| Formula | Space group | Case | experiment | Method | Calculated band gap [eV] |
|---|---|---|---|---|---|
| PtTe | R-3m | +0.8% biaxial strain in the (0001) plane | unstrained PtTe (R-3m): band gap = 0 eV (a metal, no gap) | HSE06+D3(BJ) | 0.00 |
| TaV2Mn | Immm | - | - | HISS | 0.00 |
| hexagonal RePtMo2S8 (rhenium platinum molybdenum sulfide) | P-6m2, no. 187 | - | - | HSE06+D3(BJ) | 0.00 |
| beta-Ga2O3 | C2/m | at 5 GPa | Ga2O3 (C2/m) at ambient pressure: band gap = 4.8 eV | GGA-PBEsol | 2.42 |
| orthorhombic Ru3Cu intermetallic | Pmmm, no. 47 | - | - | PBEsol+DMFT | 0.00 |
| trigonal Al2As3B | P3m1, no. 156 | - | - | N12 | 0.48 |
| tetragonal Hf2WAu intermetallic | P4/mmm, no. 123 | - | - | DFT-LDA | 0.00 |
| tetragonal LiYS2 (lithium yttrium sulfide) | I41/amd, no. 141 | +1.6% biaxial strain in the (001) plane | - | HSE | 2.94 |
| orthorhombic MoCu2 intermetallic | Cmcm, no. 63 | on the lattice of TiCu2 | - | HSEsol | 0.00 |
| orthorhombic CaMg3C8 (calcium magnesium carbide) | Immm, no. 71 | - | - | GGA-PBEsol | 1.79 |
| MgSbAs | I212121 | - | - | optB86b-vdW | 0.77 |
| Mg2Cd3S5 | R-3m | -1% biaxial strain in the (10-10) plane | - | HSE | 2.04 |
| tetragonal WPd2In intermetallic | P4/mmm, no. 123 | - | - | HSE12s+SOC | 0.00 |
| orthorhombic C4Si3W | Amm2, no. 38 | -1.5% biaxial strain in the (001) plane | - | GFN1-xTB (tight binding) | 0.00 |
| CaInAlGe2 | P3m1 | on the lattice of SrInAlGe2 | - | HSE | 0.00 |
| orthorhombic YSc2GaN4 (yttrium scandium gallium nitride) | Pmmm, no. 47 | - | - | r²SCAN | 0.95 |
| tetragonal ordered PdGe0.2Si0.8 | P4/mmm, no. 123 | - | - | HSE | 0.00 |
| rhombohedral ordered Mg0.5Zn0.5O | R3m, no. 160 | -1% biaxial strain in the (0001) plane | Mg0.5Zn0.5O (alloy): band gap = 4.5 eV (film, metastable solid solution) | GLLB-SC | 3.88 |
| W2CSi | Pmm2 | - | - | HSE12+SOC | 0.00 |
| orthorhombic HfTaNi4Si4 (hafnium tantalum nickel silicide) | Cmmm, no. 65 | - | - | r2SCAN+rVV10 | 0.00 |
| orthorhombic ordered Sn0.25Si0.75 | Pmma, no. 51 | -3% uniaxial strain along [001] | - | DFT-LDA | 0.00 |
| trigonal Ca2IP | P-3m1, no. 164 | - | - | HSE03 | 1.91 |
| cubic ordered W3Ge0.5Si0.5 | Pm-3, no. 200 | - | - | HSE | 0.00 |
| tetragonal GeHgRb2Se4 | I-42m, no. 121 | -1.5% biaxial strain in the (100) plane, other dimensions held | - | PBEsol+D3(BJ) | 1.22 |
| NaLi2Bi | R3m | - | - | SG4 | 0.00 |
| InGaN2 | P-4m2 | +2% biaxial strain in the (100) plane, other dimensions held | In0.5Ga0.5N (alloy, wurtzite, P63mc): band gap = 1.75 eV (film, 295 K, optical absorption) | optB88-vdW | 0.16 |
| rhombohedral Al2BGaP4 | R3m, no. 160 | +1.2% biaxial strain in the (0001) plane | - | HSE | 1.68 |
| Ga3PAs2 | I-4m2 | - | - | r²SCAN | 1.38 |
| BaB2SnO6 | R-3 | -0.5% biaxial strain in the (0001) plane | - | HISS+SOC | 6.78 |
| orthorhombic MgCuO2 (magnesium copper oxide) | Cmme, no. 67 | -3% uniaxial strain along [010] | - | PBEsol+DMFT | 2.58 |
| tetragonal BrPZn2 | I-42d, no. 122 | -0.5% uniaxial strain along [001] | - | RS-DDH | 2.99 |
| tetragonal CaSc2Pt3 intermetallic | P4/mmm, no. 123 | - | - | r²SCAN | 0.00 |